DFT results

- cubic I4Li3Na (Pm-3m, #221): PBEsol static εr 17.9
- cubic AlSb, +0.75% uniaxial strain parallel to [111]: HSE06@PBE calculated electronic band gap 1.70 eV [experiment: unstrained AlSb (F-43m): band gap 1.6 eV (300 K)]
- tetragonal Co2RuTa (P4/mmm, #123): PBEsol bulk modulus K 283 GPa
- tetragonal LuO8P2Sc (I-4m2, #119): PBEsol CBM effective mass 2.89 m_0
- tetragonal BInN2 (P-4m2, #115), (110) plane strained biaxially by +1%, remaining dimensions unchanged: LDA calculated electronic band gap 0.77 eV
- AgCuAl2 (Pmm2): PBEsol a 2.864 Å, unit-cell parameter b 4.186 Å, c 4.920 Å, theoretical density 6.344 g/cc, average nearest-neighbor distance 2.644 Å
- 2H-CSi, +2.4% uniaxial strain parallel to [0001]: PBEsol frequency of the lowest Γ-point optical mode (negative values denote imaginary frequencies) 253.9 cm-1, κl,avg (300 K) 416.2 W/mK, lattice thermal conductivity perpendicular to the c axis at room temperature 448.6 W/mK, phonon thermal conductivity along the c-axis at room temperature 351.6 W/mK, orientation-averaged phonon thermal conductivity at room temperature for isotopically pure material 467.3 W/mK [experiment: CSi (6H, P63mc): thermal conductivity 4.9 W/(cm K) (single crystal, in the basal plane, 300 K, n-type, N impurity 1e17 per cm3, longitudinal heat flow); unstrained CSi (4H, P63mc): thermal conductivity 4.9 W/(cm K) (300 K), thermal conductivity 345 W/(m K) (single crystal, along c, 300 K, semi-insulating)]
- CsCl-type RuSi (Pm-3m, #221): PET-OMAD-S (machine-learned potential) (remark: without LO-TO splitting) highest-frequency Γ mode without LO–TO splitting 241 cm-1
- CrB-type CaSi (Cmcm), +1.6% biaxial strain in the (001) plane: optB86b-vdW density of states N(E) averaged over approximately EF ± 0.2 eV 0.457 states/eV per atom, Fermi-surface average of vF 3.685 10⁵ m/s, E(ε) − E(0) 4.269 meV atom⁻¹, half-trace of the in-plane stress tensor (compression negative) 1.821 GPa
- cubic NiW3 (Pm-3m, #221): PET-OMAD-S (machine-learned potential) bulk modulus K 229 GPa
- cubic Mo2RuW (Fm-3m, #225), keeping the NbWMo2 lattice: r2SCAN density of states N(E) averaged over approximately EF ± 0.2 eV 1.226 states/eV per atom, Fermi-surface average of vF 3.720 10⁵ m/s, direction-averaged Drude plasma frequency 7.010 eV, direction-averaged resistivity scaling figure of merit (ρ0λ) 5.356 10⁻¹⁶ Ω m²
- cubic CdF2: PET-OMAD-S (machine-learned potential) (remark: without LO-TO splitting) highest-frequency Γ mode without LO–TO splitting 301 cm-1 [experiment: highest zone-centre phonon 315 cm⁻¹ (300 K, Raman scattering)]
- Si2GeSn (P-4m2), -2% biaxial strain in the (001) plane: PBEsol bulk modulus K 77 GPa
- GeSSe (P3m1), -0.5% uniaxial strain along [0001]: PBEsol+D3 E(ε) − E(0) 0.137 meV atom⁻¹, uniaxial stress σ (positive in tension) -0.153 GPa
- HfTa2CN2 (P3m1): PBEsol V/N 11.0 A^3/atom
- hexagonal PdTe: r2SCAN phonon-limited basal-plane resistivity at room temperature 32.36 μΩ·cm, 300 K lattice-scattering resistivity along c 21.12 μΩ·cm, electron-phonon interaction constant lambda 0.745 [experiment: resistivity 61.7 μΩ cm (NiAs-type hexagonal, single crystal, 300 K, four-probe resistivity), electron–phonon coupling constant 0.7 (polycrystal, by McMillan's formula, McMillan formula from Tc and a Debye temperature of 200 K)]
- RbN3 (P4/mmm), at 4 GPa: r2SCAN a 3.514 Å, c 5.502 Å, theoretical density 3.117 g/cc, average nearest-neighbor distance 1.619 Å, shortest Rb nearest-neighbour distance 2.940 Å, longest Rb–X distance (X = first-shell neighbor) 2.940 Å [experiment: RbN3 (tetragonal F5_2, I4/mcm) at ambient pressure: density 2.787 g/cm³]
- hexagonal close-packed Os, shear strain of +0.75% between the [0001] and [1-100] directions: PBEsol average nearest-neighbor distance 2.660 Å, shortest Os nearest-neighbour distance 2.660 Å, longest Os–X distance (X = first-shell neighbor) 2.728 Å
- anatase-type O2Sn: vdW-DF-cx calculated min. direct gap 1.383 eV [experiment: O2Sn (rutile, P42/mnm): band gap 3.5 eV]
- cubic Ag3Cl4Li (Pm-3m, #221): PBE V/N 21.4 A^3/atom
- Co2ZrSi2 (I4/mmm): PET-OMAD-S (machine-learned potential) bulk modulus K 182 GPa
- diamond-cubic Ge (Fd-3m), +0.75% biaxial strain in the (001) plane: PBEsol (remark: doubtful) density of states N(E) averaged over approximately EF ± 0.2 eV 0.021 states/eV per atom
- B2 IrAl (Pm-3m): PBE (remark: without LO-TO splitting) highest-frequency Γ mode without LO–TO splitting 279 cm-1
- LiBGeO4 (I-4), -0.8% biaxial strain in the (001) plane: PBEsol (remark: without LO-TO splitting) highest-frequency Γ mode without LO–TO splitting 926 cm-1